Task: estimate the GGA-PBEsol result for TaSiGe [P3212] (remark: without LO-TO splitting).
Answer: highest phonon wavenumber at q = 0 (without LO–TO splitting) 363 1/cm

Task: estimate the r²SCAN result for indium monophosphide (InP) [P42/mnm].
Answer: frequency of the lowest Γ-point optical mode (negative values denote imaginary frequencies) 20.34 1/cm

Task: estimate the GGA-PBEsol result for K4FrBr5 [Immm].
Answer: effective mass of electrons 0.36 m0

Q: What does GGA-PBEsol give for AlIrMnTa [F-43m] (+1.5% axial strain in the [111] direction)?
A: The strain energy per atom is 3.160 meV per atom and the uniaxial stress (tension positive) is 4.846 GPa.

Task: estimate the HSE06 result for CuPN2 [I-42d].
Answer: computed Eg^dir 3.687 eV

Task: estimate the r²SCAN+rVV10 result for Si5C [P3m1] ((0001)-plane biaxial strain: +0.8%).
Answer: V/N 16.9 Å^3/atom

Q: What does r²SCAN give for Lu3CuO6 [P-1]?
A: The formation enthalpy is -3.06 eV atom⁻¹.

Q: What does GGA-PBEsol give for tungsten triselenide (WSe3) [Im-3] ((001)-plane biaxial strain: -3%)?
A: The V/N is 20.6 Å^3/atom.

Q: What does r²SCAN give for RuTiBaAs2 [I-4m2]?
A: The c-axis resistivity–mean free path product is 81.24 10⁻¹⁶ Ω m².

Q: What does r²SCAN give for HfPtPdCu [I-4m2] (+1.6% biaxial strain in the (001) plane)?
A: The computed energy gap is 0.00 eV.

Task: estimate the LDA result for Al2Pd2VTa [P-4m2].
Answer: formation enthalpy -0.22 eV atom⁻¹

Task: estimate the vdW-DF2 result for Ni2LaSi [R-3m].
Answer: formation enthalpy -0.58 eV atom⁻¹

Q: What does r²SCAN give for Rh6IrSc [Fm-3m]?
A: The formation enthalpy is -0.39 eV atom⁻¹.

Task: estimate the WC result for Sc2CH2 [P-3m1] ((0001)-plane biaxial strain: -0.5%).
Answer: V/N 10.4 Å^3/atom

Task: estimate the rVV10 result for Hg3Sb2BrCl [P1].
Answer: calculated density 6.674 g/cm^3, ⟨dNN⟩ 2.648 Å, lattice constant a 4.679 Å, lattice constant b 6.578 Å, c 8.442 Å and mean nearest-neighbor distance dNN(Br) 2.632 Å

Q: What does HSE06 give for BiMgBaF [P4/nmm]?
A: The computed Eg^dir is 1.527 eV.
In the lab, it shows a band gap of 0.9 eV (LaOAgS-type (1111) tetragonal, powder, diffuse reflectance).